Calculated properties

r²SCAN gives the (010) face of α-LiBO2 (film thickness 8.7 Å) a calculated band gap of 5.98 eV. When bulk LiBO2 (P21/c) is measured, the optical gap is 7.56 eV (vacuum-UV transmission cutoff).

PW91 predicts that YTaMo4 [F-43m] has a calculated band gap of 0.00 eV.

GW (G₀W₀@PBE) gives zincblende AlP a calculated band gap of 2.24 eV. In the lab, it shows a band gap of 2.45 eV (zincblende, 298 K, indirect).

GGA-PBE predicts that the (0001) face of scandium indium oxide (ScInO3) [#148] (film thickness 14.5 Å) has a calculated band gap of 2.80 eV.

HSE predicts that a 2D slab of TiSeS has a calculated band gap of 1.14 eV.

r²SCAN predicts that the (010) face of ordered Zr0.5Ti0.5Si2 [#38] (film thickness 9.0 Å) has a calculated band gap of 0.00 eV.

HSE gives a 2D slab of tin oxide (SnO) [#62] (1L) a calculated band gap of 3.40 eV. Measurements on SnO (P4/nmm) find an optical gap of 4.2 eV (nanostructure, 1 layer, electron energy-loss onset).

GGA-PBEsol predicts that ordered SnSi1.5Ge0.5C2 [#156] has a calculated band gap of 0.00 eV.

PBE+U gives tetragonal SrTiO3 [#140] a calculated band gap of 2.20 eV. As measured, it has a band gap of 3.22 eV (perovskite, single crystal, 8 K, photoluminescence).

LDA gives the (110) face of L10 TiAl (film thickness 8.0 Å) a calculated band gap of 0.00 eV. Experimentally, bulk TiAl (phase not stated) has a band gap of 0 eV (metallic, no gap).

PBE0@PBE predicts that MgCd4HgSe3S3 [#8] has a calculated band gap of 2.29 eV.

GGA-PBE predicts that SrAl2S4 [Cccm] has a calculated band gap of 3.90 eV.

rev-vdW-DF2 predicts that the (10-11) face of ordered Ba0.2Sr0.8 [#166] (film thickness 10.9 Å) has a calculated band gap of 0.00 eV.

r2SCAN+rVV10 predicts that the (010) face of hafnium zirconium titanium nitride (HfZrTiN3) [#44] (film thickness 6.7 Å) has a calculated band gap of 0.00 eV.

GGA-PBEsol predicts that the (010) face of AlBN2 [#8] (film thickness 8.1 Å) has a calculated band gap of 2.07 eV.

PBE+D2 gives the (100) surface of CuAl6 [C2/m] (13.3 Å film) a calculated band gap of 0.00 eV.